Simulation summary

DFT-r2SCAN predicts that the Y2ON(0 0 1) surface (P4/mmm) has a surface energy of 1.18 J/m².

a hybrid's calculation of manganese's light (HSE06 ΔSCF on r2SCAN+U's structure, scaled to measurement) gives Ba2Zn2ClF7 (P21/m) an energy of Mn²⁺'s emission of 1.97 eV.

r2SCAN+rVV10 predicts that Lu4C2PI (P-6m2) has a magnetic moment of 0.00 μB per atom.

HSE (25% exact exchange, 33% in cubic BN) defect energies in mass action gives BAs, doped with 10^19.62 cm⁻³ Be, grown at 900 °C with anion share 0.6 a log10 of the holes per cm³ of 19.62, a log10 of the solubility per cm³ of 19.01 and a supersaturation of 0.291 eV.

DFT-r2SCAN gives ErAl2 (erbium dialuminide) (Fd-3m) a volume of 19.6 Å³ per atom.

DFT-r2SCAN gives AcPt2Ge2 (actinium platinum germanide) (I4/mmm) a formation energy of -0.95 eV per atom.

DFT-PBE gives intermetallic YGa2 (P6/mmm) a density of 5.99 g/cm³, a cohesive energy of 3.81 eV/atom and a states at Fermi level of 0.41 per eV per atom.

DFT-r2SCAN predicts that Sr2Sm8S9F10 (I4/mmm) has a formation energy of -3.39 eV per atom.

r2SCAN+rVV10 gives CsCl-type cesium bromide (Pm-3m) a magnetic moment of 0.00 μB per atom.

r2SCAN+rVV10 gives cubic cesium silver indium chloride a magnetic moment of 0.00 μB per atom.

DFT-r2SCAN predicts that MgAlH5 (C2/c) has a magnetic moment of 0.00 μB per atom.

DFT-r2SCAN predicts that intermetallic Gd2MgNi2 (P4/mbm) has a density of 7.41 g/cm³ and a states at Fermi level of 0.72 per eV per atom.

Quantum ESPRESSO (PBE) predicts that a layer of wurtzite-phase Al2GaInN4 7 micrometres thick containing 2 × 10¹⁵ dopants per cubic centimetre has a breakdown voltage of 1730 V, a log10 of the tunnelling current at breakdown of 3.95 A/cm², a field at which electrons ionise 10⁴ times per cm of 3.15 MV/cm and a holes' ionisation threshold of 2.67 eV.

DFT-r2SCAN gives Heusler Co2HfSn (Fm-3m) a density of 11.45 g/cm³, an energy above competing phases of -61 meV/atom, a cohesive energy of 5.16 eV/atom and a states at Fermi level of 0.18 per eV per atom. Experimentally, Co2HfSn (Fm-3m) has a density of 11.56 g/cm³ (AlCu2Mn type, X-ray density).

DFT-PBE gives intermetallic LaZrPt (I4/mmm) a volume of 25.2 Å³ per atom.

DFT-PBE predicts that BaNi2P2 (barium nickel phosphide) (I4/mmm) has a calculated band gap of 0.00 eV. Measurements on it find a band gap of 0 eV (122 type, a metal, no gap).